DFT results

Calculations on SnSi5C6 (P3m1) (-0.8% biaxial strain in the (0001) plane) with HSE06@PBE yield a calculated Eg^dir of 3.376 eV.

When Ti (P63/mmc) is measured, the volume is 17.66 Å³/atom (diffraction). With WC, we obtain for fcc titanium an atomic volume of 17 Å^3/atom.

Calculations on an ultrathin sheet of platinum diselenide (+2% in-plane uniaxial strain perpendicular to the shortest lattice vector) with GLLB-SC yield a calculated Eg^dir of 2.079 eV.

With GGA-PBEsol, we obtain for Zr2HfBa3O9 (#65) (remark: doubtful) a hole effective mass (harmonic mean over directions) of 1.213 m0.

With MACE-MPA-0 (machine-learned potential), we obtain for rock-salt YBi (Fm-3m) (remark: without LO-TO splitting) a highest-frequency Γ mode without LO–TO splitting of 127 cm^-1.

When unstrained SiC (β (cubic, 3C), F-43m) is measured, the band gap is 2.3 eV. Calculations on zinc-blende silicon carbide ((001)-plane biaxial strain: -3%, cell clamped out of plane) with PBE0@PBE yield a calculated E_gap of 2.7 eV.

Calculations on ZnYSi (#189) with PET-OMat-S (machine-learned potential) yield a Hill-averaged shear modulus GH of 35.25 GPa, a Hill Young's modulus EH of 92.36 GPa, an elastic tensor component C11 of 114.3 GPa, an elastic tensor component C12 of 72.02 GPa, an elastic tensor component C13 of 58.46 GPa and an elastic tensor component C33 of 123.5 GPa.

Calculations on triiron silicide (#223) (lattice fixed to that of V3Si) with GGA-PBEsol yield a compression modulus of 103 GPa.

Calculations on zinc-blende GaSb (F-43m) with r²SCAN yield an atomic volume of 29 Å^3/atom.

Experimentally, unstrained Cu2ZnSnS4 (I-4) has a volume of 20.02 Å³/atom (293 K, diffraction). With GGA-PBEsol, we obtain for kesterite CZTS (uniaxially strained by -1.5% along [001]) an atomic volume of 19 Å^3/atom.

Calculations on MnReYbSb2 (#156) with GGA-PBE yield an a-axis length of 3.973 Å, a lattice parameter c of 8.438 Å, a mass per unit volume of 9.468 g/cc, an avg. NN distance rNN of 2.736 Å, a minimum distance from Sb to its nearest neighbors of 2.651 Å and a longest Sb–neighbour distance in the first coordination sphere of 2.740 Å.

Calculations on Pb7S4Se3 (R-3m) (R-3m order with 43% unlike pairs) with PET-OMat-S (machine-learned potential) yield an atomic volume of 28 Å^3/atom.

Calculations on ScGaZnO4 (R3m) (on the lattice of InGaZnO4) with mBJ yield a calculated Eg^dir of 3.793 eV.

In the lab, Cu3AsSe3 (phase not stated) shows a formation enthalpy of -151.5 kJ/mol (298 K, EMF). Calculations on Cu3AsSe3 (#161) with GGA-PBEsol yield an enthalpy of formation of -0.1 eV atom⁻¹.

With HSE06@PBE, we obtain for an ultrathin sheet of Ga3Al5Te4Se4 (in-plane strain: -0.8%, biaxial) a calculated E_gap of 1.8 eV.

Measurements on Mg0.25Zn0.75O (alloy, wurtzite, P63mc) find a band gap of 3.8 eV (film, 300 K, optical absorption). Calculations on Zn3MgO4 (#156) with HSE06@PBE yield a calculated E_gap of 3.0 eV.